Within vdW-DF-cx, Sn5GeSe6 (space group C2/m, No. 12) is found to have a calculated E_gap of 0.00 eV.
Within HSE12s, ReAu3Cu (space group C2/c, No. 15) (-2% (100) biaxial strain) is found to have a calculated E_gap of 0.00 eV.
Within GW (G₀W₀@r2SCAN), ordered Cd0.75Hg0.25Se0.25S0.75 (space group P1, No. 1) is found to have a calculated E_gap of 1.15 eV.
Within hybrid DFT (HSE06), V7Mn (space group I4/mmm, No. 139) is found to have a calculated E_gap of 0.00 eV.
Zn2In3MnS8 (space group R-3m, No. 166) was studied in PBEsol+DMFT, where its calculated E_gap equals 0.00 eV.
C18H8N4O2 (space group C2/m, No. 12) was studied in PBE0, where its calculated E_gap equals 3.55 eV.
Within HSE06+D3(BJ), C14H16N2Se6 (space group P-1) (at 4 GPa) is found to have a calculated E_gap of 1.33 eV.
defect chalcopyrite MnGa2Se4 (+0.5% [001] uniaxial strain) was studied in hybrid DFT (HSE06), where its calculated E_gap equals 2.50 eV. Experiment gives MnGa2Se4 (I-4) an optical gap of 2.5 eV (at 298 K, from a Tauc plot of absorption, on a single crystal).
Sr2Li2CoO2Se2 (space group I4/mmm, No. 139) was studied in hybrid DFT (HSE06), where its calculated E_gap equals 0.00 eV.
Within HSE12s, YGe3 (space group Cmcm, No. 63) (+1% (100) biaxial strain) is found to have a calculated E_gap of 0.00 eV.
La2CdPtO6 (space group R-3, No. 148) (uniaxial ε_[1-100] = +2.4%, ε⊥ = 0) was studied in DFT (PBEsol), where its calculated E_gap equals 1.72 eV.
Within DFT (r2SCAN), V3Cr2 (space group R-3m) is found to have a calculated E_gap of 0.00 eV.